Calculations on Ni₂AgCu₄ (space group Imm2) with PBEsol yield a density of states within about 0.2 eV of the Fermi energy of 0.560 states/eV per atom.
Calculations on Ta2SiGe (space group Pmc21) with AM05 yield a density of states within about 0.2 eV of the Fermi energy of 0.717 states/eV per atom.
Calculations on A15 Mo₃Al ((111) in-plane biaxial strain of +1.5%) with PBEsol (remark: doubtful: the average over energy may be far from the value at the Fermi level itself, and can even change the other way) yield a density of states within about 0.2 eV of the Fermi energy of 0.454 states/eV per atom.
Calculations on Nb₃GeN (space group Cmcm) with PBEsol yield a density of states within about 0.2 eV of the Fermi energy of 0.491 states/eV per atom.
With r2SCAN, we obtain for Eu₂STe (space group P4/mmm) (+2% [100] uniaxial strain) (remark: doubtful: the average over energy may be far from the value at the Fermi level itself, and can even change the other way) a density of states within about 0.2 eV of the Fermi energy of 1.745 states/eV per atom.
With HISS, we obtain for Hf4Co3Au (space group Pm) (on the lattice of Hf4Pt3Au) a density of states within about 0.2 eV of the Fermi energy of 0.532 states/eV per atom.
With SOGGA, we obtain for Mg₂ZrRu₄Ge (space group P4/mmm) a density of states within about 0.2 eV of the Fermi energy of 0.950 states/eV per atom.
Calculations on Ag₂Cu₃CoSn₂ (space group Pm) (at a pressure of 8 GPa) with WC yield a density of states within about 0.2 eV of the Fermi energy of 0.483 states/eV per atom.
Calculations on TiRuIr₂ (space group P4/mmm) with PBEsol yield a density of states within about 0.2 eV of the Fermi energy of 1.017 states/eV per atom, a ⟨vF⟩ of 4.191 10⁵ m/s, a G_VRH of 163.6 GPa, an E_VRH of 417.4 GPa, a C11 of 443.8 GPa and a C12 of 250.1 GPa.
With r2SCAN, we obtain for CaRh₃Sn₂ (space group P6/mmm) (using the CaRh₃Ge₂ cell parameters) (remark: doubtful) a density of states within about 0.2 eV of the Fermi energy of 0.241 states/eV per atom.
With r2SCAN+rVV10, we obtain for TaNiSi₃ (space group Cmmm) a density of states within about 0.2 eV of the Fermi energy of 0.443 states/eV per atom.
With OFR2, we obtain for CrTi2NbN4 (space group C2/m) a density of states within about 0.2 eV of the Fermi energy of 0.616 states/eV per atom, a spin polarization near EF of 19.13 % and a largest atomic spin magnetic moment of 1.843 Bohr magnetons.
With LDA, we obtain for Ti₄AlC₂Se (space group P6̄m2) a density of states within about 0.2 eV of the Fermi energy of 0.259 states/eV per atom.
Calculations on Fe3Sn (space group Pm-3n) with HSE06 yield a density of states within about 0.2 eV of the Fermi energy of 0.246 states/eV per atom, a spin polarization near EF of -45.37 % and a largest atomic spin magnetic moment of 2.987 Bohr magnetons. In experiments on Fe3Sn (P63/mmc), the ordered moment is 2.27 μB (single crystal, for Fe, 2 K, SQUID saturation magnetisation per Fe).
With MS0, we obtain for Sc₂PdSi₂ (space group C2/m) (+1.2% [001] uniaxial strain) (remark: doubtful: the average over energy may be far from the value at the Fermi level itself, and can even change the other way) a density of states within about 0.2 eV of the Fermi energy of 0.665 states/eV per atom.
Calculations on FeIrCuZn (space group F4̄3m) with r2SCAN (remark: doubtful: the average over energy may be far from the value at the Fermi level itself, and can even change the other way) yield a density of states within about 0.2 eV of the Fermi energy of 0.603 states/eV per atom.
With LDA, we obtain for Sb₄AlP₅ (space group I4̄m2) a density of states within about 0.2 eV of the Fermi energy of 0.355 states/eV per atom.
Calculations on Hg₅S₂Se₂Te (space group C2/m) with HSE06 yield a density of states within about 0.2 eV of the Fermi energy of 0.206 states/eV per atom.
With vdW-DF-C09, we obtain for Rh4Ni2In2BC (space group I4/mmm) a density of states within about 0.2 eV of the Fermi energy of 0.476 states/eV per atom.
Calculations on Mg₂Pt₂Ga (space group Immm) with r2SCAN yield a density of states within about 0.2 eV of the Fermi energy of 0.292 states/eV per atom.
With HSE06, we obtain for WC-type ruthenium monoboride (+1.6% uniaxial deformation along [112̄0], cell otherwise fixed) a density of states within about 0.2 eV of the Fermi energy of 0.197 states/eV per atom and a ⟨vF⟩ of 9.286 10⁵ m/s.
Calculations on Sc₄Pt₂PdNi (space group R3̄m) with LDA yield a density of states within about 0.2 eV of the Fermi energy of 0.683 states/eV per atom.
With r2SCAN, we obtain for CuAg₅ (space group Cmmm) ((001) in-plane biaxial strain of -1.5%) (remark: doubtful: the k-mesh, or the interpolation on it, may be too coarse) a density of states within about 0.2 eV of the Fermi energy of 0.275 states/eV per atom.
Calculations on MgScBi (space group P4/nmm) with LDA yield a density of states within about 0.2 eV of the Fermi energy of 0.885 states/eV per atom.